First-principles data

According to r2SCAN, HfTa2WO10 (P4mm) (shear strain of +5.4% between the [110] and [001] directions) has a ΔE vs. the undeformed cell of 2.744 meV atom⁻¹ and a shear stress of 1.289 GPa.
According to r2SCAN, Cs2Zn2AsSb (P-6m2) has a density of 4.851 g cm⁻³, a mean nearest-neighbor separation of 2.992 Å, a lattice parameter a of 4.426 Å, a lattice constant c of 11.97 Å and an average distance from the Cs site to its 12 nearest neighbors of 3.936 Å.
At the PBEsol level, In2CuGa3O6 (C2/m) shows an average volume per atom of 12.1 Å^3/atom.
At the HSE06 level, ordered Sn0.5Si0.5C3 (P3m1) shows a softest optical mode frequency at q = 0 (negative if unstable) of 110.8 cm-1.
According to optPBE-vdW, Hf2Zr2Se3S2Te3 (Pm) has an E_f of -1.27 eV atom⁻¹.
According to PET-OMat-S+D3(BJ) (machine-learned potential), InAlGa2TeSe3 (Cm) has an E_f of -0.47 eV atom⁻¹.
According to r2SCAN, Ti3TaZn2 (P-3m1) (remark: doubtful) has an e-ph resistivity at 300 K (I ∥ ab) of 131.4 micro-ohm cm, a phonon-limited resistivity along the c axis at 300 K of 96.81 micro-ohm cm, an electron-phonon coupling constant λ of 0.850 and a mean free path of electrons at 300 K of 1.228 nm.
According to LDA, SbSI (C2/m) has an average volume per atom of 27.9 Å^3/atom. In the lab, SbSI (Pnma) shows a volume of 29.49 Å³/atom (diffraction).
At the PBEsol level, Be2Nb (P6/mmm) (remark: without LO-TO splitting) shows a top zone-centre optical mode of 710 cm-1.
According to vdW-DF-C09, Pd3In2 (I4/mmm) has an average DOS within approximately ±0.2 eV of the Fermi level of 0.344 states/eV per atom.
At the PBEsol level, LaSnN (P4/nmm) (on the lattice of LaSnO) (remark: doubtful) shows a c-axis unscreened plasma energy of 1.873 eV and a product of resistivity and electron mean free path along the c direction of 48.32 10⁻¹⁶ Ω m².
At the r2SCAN+D3(BJ) level, Ti3Mg2 (R-3m) (-1.6% biaxial strain in the (0001) plane) shows an average volume per atom of 18.0 Å^3/atom.
According to LDA, YVN2 (R-3m) (in the YTaN2 lattice) has an average DOS within approximately ±0.2 eV of the Fermi level of 0.586 states/eV per atom, a mean magnitude of the group velocity on the Fermi surface of 2.565 10⁵ m/s, a directionally averaged bare plasma frequency of 3.141 eV, a ħω_p,ab of 3.358 eV, a c-axis unscreened plasma energy of 2.653 eV and a direction-averaged ρλ of 14.44 10⁻¹⁶ Ω m².
According to vdW-DF2, GaAlTe3 (Cmc21) has an ω_max(Γ) of the simulation cell of 238.8 cm-1.
According to GAM, PtSn3S8 (R-3m) has a calculated energy band gap of 1.10 eV.
According to LDA, ZrSn2 (I4/mcm) (remark: doubtful: it includes the strain energy of another functional's geometry) has an E_f of -0.30 eV atom⁻¹.